DFT results

[optB86b-vdW] orthorhombic Sn8AgCo (space group No. 21): theoretical energy band gap = 0.00 eV
[PET-OMat-S (machine-learned potential)] berthierite (FeSb2S4), -0.8% uniaxial strain along [100]: total energy per atom referenced to zero strain = 0.201 meV per atom, applied uniaxial stress (σ > 0 for tension) = -0.405 GPa
[PBE+D3] halite (table salt): Poisson's ratio (Voigt–Reuss–Hill average) = 0.236, polycrystalline longitudinal sound velocity = 4.574 km s⁻¹, aggregate shear-wave velocity VS = 2.690 km s⁻¹, Debye characteristic temperature from elastic data = 312.4 K [experiment: Poisson's ratio = 0.249 (NaCl type, polycrystal, Voigt average from single-crystal elastic constants), longitudinal speed of sound = 4.5 km/s (halite, isotropic polycrystalline average), transverse speed of sound = 2.605 km/s (rock salt, 295 K, Hill average of measured single-crystal constants, ultrasonic pulse), Debye temperature = 278 K (NaCl type, diffraction, from X-ray Debye-Waller factors)]
[LDA] 2H-molybdenum(IV) telluride: theoretical smallest valence-to-conduction band gap at the same k-point = 1.048 eV [experiment: smallest direct gap = 1.06 eV (spectroscopic ellipsometry)]
[r²SCAN] ScCuTi2O6 (space group I-42m): ΔEf = -2.83 eV/atom
[MACE-MPA-0 (machine-learned potential)] hexagonal Co3Ti3Ge2Si (space group No. 189): ΔEf = -0.68 eV/atom
[PBE+U] rhombohedral AlAu3GdBe6 (space group No. 167): theoretical E_CBM − E_VBM over the mesh k-points only (may exceed the true Eg, taken as 0 if below 0.1 eV) = 0.00 eV
[PBEsol] Sc3Y2N5 (space group I4/mmm): wavenumber of the lowest-lying optical phonon at the Brillouin zone centre (negative if imaginary) = 126.5 cm-1